Computed values

Compound, Symmetry, Case, expt., Method, Remark, Result
Mg2CdZnO4, P-4m2, "neutral vacant zinc site, 32-atom simulation cell", -, HSE, -, calculated widest gap near the Fermi level 1.449 eV; calculated gap between filled and empty levels 1.449 eV; net spin moment of the cell 2 μB; largest spin moment on one atom 0.468 μB
CaH2CdO2Cl2, P3m1, "neutral calcium antisite on the cadmium site, 32-atom simulation cell", -, r²SCAN, -, calculated widest gap near the Fermi level 4.274 eV; calculated gap between filled and empty levels 4.274 eV
CaZrN2, R-3m, "neutral interstitial hydrogen, 28-atom simulation cell", -, vdW-DF2, -, calculated widest gap near the Fermi level 0.663 eV; calculated gap between filled and empty levels 0.000 eV
MgGa2SnN4, I-42m, "niobium substitutional on tin, site fraction 1/4", -, HSE, -, calculated widest gap near the Fermi level 2.475 eV; calculated gap between filled and empty levels 0.000 eV
CdZn2S3, Imm2, "neutral vacant zinc site, 30-atom simulation cell", -, vdW-DF-cx, "doubtful: the moment doesn't fit the electron count, so bands are partly filled on this k-mesh", calculated widest gap near the Fermi level 1.832 eV; calculated gap between filled and empty levels 0.000 eV
CaBi2SnO6, R3, -, -, HSE, -, calculated widest gap near the Fermi level 4.229 eV; calculated gap between filled and empty levels 4.229 eV
orthorhombic SiSe2, Ibam, "copper substitutional on silicon, site fraction 1/12", undoped SiSe2 (phase not stated): band gap 2.4 eV, HSE06+D3, -, calculated widest gap near the Fermi level 1.693 eV; net spin moment of the cell 1 μB; largest spin moment on one atom 0.144 μB
alpha-Mg2C3, -, "nickel substitutional on magnesium, dopant: Ni, 12.5%", -, GGA-PBEsol, "doubtful: the moment doesn't fit the electron count, so bands are partly filled on this k-mesh", calculated widest gap near the Fermi level 0.635 eV; calculated gap between filled and empty levels 0.000 eV
palmierite-type Sr3V2O8, -, "scandium substitutional on strontium (6-fold site), site fraction 1/12", "undoped Sr3V2O8 (rhombohedral, R-3m): optical gap 3.85 eV (fundamental absorption boundary, optical absorption)", RS-DDH, -, calculated widest gap near the Fermi level 3.595 eV; net spin moment of the cell 1 μB; largest spin moment on one atom 0.146 μB
rhombohedral perovskite BiAlO3, -, "silver substitutional on aluminum, site fraction 1/8", -, HSE, -, calculated widest gap near the Fermi level 2.027 eV; calculated gap between filled and empty levels 2.024 eV; net spin moment of the cell 2 μB; largest spin moment on one atom 0.873 μB
YTiSi2O7, C2, -, -, evGW0@r²SCAN, doubtful, calculated widest gap near the Fermi level 4.045 eV
Bi2MoO6, P4_2/mnm, "tin substitutional on bismuth, dopant: Sn, 12.5%", "undoped Bi2MoO6 (orthorhombic gamma (Aurivillius), Pca21): band gap 2.64 eV (powder, UV-visible diffuse reflectance)", HSE, "doubtful: the k-mesh, or the interpolation on it, may be too coarse", calculated widest gap near the Fermi level 1.480 eV; net spin moment of the cell 0.000 μB; largest spin moment on one atom 0.002 μB
MgC2, P4_2/mnm, "gold substitutional on magnesium, dopant: Au, 6.25%", -, RS-DDH, doubtful, calculated widest gap near the Fermi level 2.241 eV
BaSr3S4, Cmmm, "neutral vacant sulfur site (next to 2 Ba and 4 Sr), 48-atom simulation cell", -, GGA-PBEsol, "doubtful: the moment doesn't fit the electron count, so bands are partly filled on this k-mesh", calculated widest gap near the Fermi level 1.608 eV; calculated gap between filled and empty levels 0.000 eV
CsFeMo2O8, P-3, "neutral O vacancy (4-fold site), 36-atom cell", -, HSE, not the ground state; doubtful, calculated widest gap near the Fermi level 2.484 eV; calculated gap between filled and empty levels 0.000 eV; net spin moment of the cell 13 μB; largest spin moment on one atom 4.146 μB
Cd8STe7, Amm2, "neutral Te vacancy (site 1 of 4), 32-atom cell", -, MN12-SX, -, calculated widest gap near the Fermi level 1.450 eV; calculated gap between filled and empty levels 1.450 eV
K4CdCl6, R-3c, "neutral Cl vacancy, 44-atom cell", -, DD-RSH-CAM, -, calculated widest gap near the Fermi level 3.885 eV; calculated gap between filled and empty levels 3.112 eV; net spin moment of the cell 1 μB; largest spin moment on one atom 0.279 μB
Zr3PbO8, I-42m, "neutral vacant oxygen site (4-fold site), 24-atom simulation cell", -, r²SCAN, -, calculated widest gap near the Fermi level 2.413 eV; calculated gap between filled and empty levels 2.413 eV
Na2AcYS4, P2/m, -, -, DD-r²SCANH, -, calculated widest gap near the Fermi level 4.177 eV; calculated gap between filled and empty levels 4.177 eV
ThPbI5Br, Cc, -, -, r²SCANh, -, calculated widest gap near the Fermi level 3.342 eV; calculated gap between filled and empty levels 3.342 eV
ZrSSe, Pmn2_1, "neutral vacant selenium site (site 2 of 2), 24-atom simulation cell", "ZrSSe (P-3m1): band gap 1.46 eV (single crystal, n-type, approximate)", HSE06+D3(BJ), -, calculated widest gap near the Fermi level 0.511 eV; calculated gap between filled and empty levels 0.000 eV; net spin moment of the cell 1.999 μB; largest spin moment on one atom 0.360 μB
Cd2HgS2Se, I-4m2, "neutral selenium antisite on the sulfur site, 30-atom simulation cell", -, mBJ, -, calculated widest gap near the Fermi level 1.568 eV; calculated gap between filled and empty levels 1.568 eV
Rb2CaBr4, C2/m, "Se substituting for Br (next to 2 Ca), 1 in 20", -, r²SCANh, -, calculated widest gap near the Fermi level 2.911 eV; calculated gap between filled and empty levels 2.004 eV; net spin moment of the cell 1 μB; largest spin moment on one atom 0.515 μB
ThSe2Cl2, C2/m, "oxygen substitutional on chlorine, site fraction 1/12", -, HSE06+D3(BJ), -, calculated widest gap near the Fermi level 0.959 eV; calculated gap between filled and empty levels 0.417 eV; net spin moment of the cell 1 μB; largest spin moment on one atom 0.110 μB